DFT results

Q: What does rev-vdW-DF2 give for Hf3TaN in Pm-3m?
A: The volume is 17.3 Å3/atom.

Task: estimate the SevenNet-l3i5 (machine-learned potential) result for CoAlSi in P4/nmm.
Answer: volume 13.4 Å3/atom

Task: estimate the r2SCAN result for ordered YOCl<sub>0.5</sub>I<sub>0.5</sub> in #99.
Answer: volume 21.4 Å3/atom

Task: estimate the r2SCAN result for fluorite CeO<sub>2</sub>.
Answer: volume 13.4 Å3/atom
When it is measured, the volume is 13.18 Å³/atom (298 K, diffraction).

Task: estimate the r2SCAN-L result for YLa intermetallic in #164.
Answer: volume 35.7 Å3/atom

Task: estimate the HSE06 result for CuAgGaAlO4 in I-4.
Answer: volume 12.3 Å3/atom

Q: What does HSE06 give for Mn<sub>2</sub>PtNi<sub>9</sub> intermetallic in #164?
A: The volume is 12.2 Å3/atom.

Task: estimate the HSE06 result for Ca2Cu3Ga in Cm.
Answer: volume 19.8 Å3/atom